Ba2GaVO6 (space group #225) by HSE -> calculated minimum direct band gap 2.901 eV
Ti4WNi3 (space group #123) by LDA -> heat of formation -0.30 eV/atom
CuAlBr4 (space group I-4), on the lattice of CuAlCl4 by GGA-PBEsol -> mean NN distance 2.321 Å, average Br-site bond length (2 nearest neighbors) 2.348 Å
La4Te3SeS3 (space group #5), cell parameters taken from Y4Te3SeS3 by DD-r²SCANH -> calculated minimum direct band gap 2.439 eV
eta-Mn3N2 (space group I4/mmm), -0.8% uniaxial strain along [001] by PET-OMat-S (machine-learned potential) -> Γ-point frequency of the computational cell's topmost phonon branch 580.3 1/cm
TiIrCoGe (space group I-4m2), +1% uniaxial strain along [001] by SG4 (remark: without LO-TO splitting) -> top zone-centre optical mode 300 1/cm
K2AuAs (space group #63) by GGA-PBEsol (remark: doubtful) -> average high-frequency dielectric constant 7.622, mean long-wavelength refractive index 2.761
hcp elemental cadmium (space group #194), -2.25% strain along [11-20], no Poisson relaxation by GGA-PBEsol -> lowest optical phonon frequency at Γ (imaginary shown as negative) 41.31 1/cm, λep 0.371, mean free path of electrons at room temperature 18.37 nm [experimental value: unstrained Cd (hcp, P63/mmc): electron–phonon coupling constant 0.38]
PtAg2Cu4 (space group I4/mmm) by HSE -> calculated bandgap energy 0.00 eV
Sr3PbSe4 (space group #47) by HSE -> heat of formation -1.85 eV/atom
HfNbCu (space group #129) by r²SCAN -> bulk elastic modulus 145 GPa
MnWPt10 (space group #12) by r²SCAN (remark: not the ground state) -> average volume per atom 15.2 Å³/atom
rubidium azide (space group #166) by GGA-PBEsol (remark: without LO-TO splitting) -> top zone-centre optical mode 2188 1/cm [experimental value: RbN3 (I4/mcm): highest zone-centre phonon 2008 cm⁻¹ (infrared)]
KLi2SbSe4 (space group #121) by GGA-PBEsol -> hole conductivity effective mass (directional harmonic mean) 1.071 mₑ, Hill-averaged shear modulus GH 11.58 GPa, Young's modulus E in the Hill approximation 29.80 GPa, elastic stiffness constant C11 45.57 GPa, elastic stiffness constant C12 23.32 GPa, elastic stiffness constant C13 15.91 GPa
InAl2PAs2 (space group #71) by r²SCAN -> average volume per atom 19.0 Å³/atom
CuAl4 (space group #166) by GGA-PBEsol -> lowest optical phonon frequency at Γ (imaginary shown as negative) 89.96 1/cm, e-ph resistivity at room temperature (I ∥ ab) 5.141 uOhm cm, phonon-limited resistivity along the c axis at room temperature 6.079 uOhm cm, λep 0.409, mean free path of electrons at room temperature 15.84 nm
C15 LaRu2 (space group #227) by HSE -> average DOS within approximately ±0.2 eV of the Fermi level 0.643 states/eV per atom
CoSiN2 (space group P63/mmc) by HSE -> calculated bandgap energy 0.00 eV
CuAg4Sn (space group #12) by HSEsol -> average volume per atom 16.9 Å³/atom
Zr2VC3 (space group P4/mmm) by HSE -> calculated bandgap energy 0.00 eV
SnHfO3 (space group #160), under biaxial strain of -4.5% in the (0001) plane, other dimensions fixed by r²SCAN -> lowest optical phonon frequency at Γ (imaginary shown as negative) 141.3 1/cm, average high-frequency dielectric constant 5.495, mean long-wavelength refractive index 2.344, Δn (ne − no) -0.076
FeC2N2S2 (space group #12), +1.5% strain along [100], no Poisson relaxation by BEEF-vdW (remark: not the ground state) -> net magnetization 0.57 μ_B/atom
Al6PSb5 (space group #25) by HISS -> calculated minimum direct band gap 1.559 eV
In2BP3 (space group #119) by WC (remark: doubtful: it includes the strain energy of another functional's geometry) -> heat of formation 0.05 eV/atom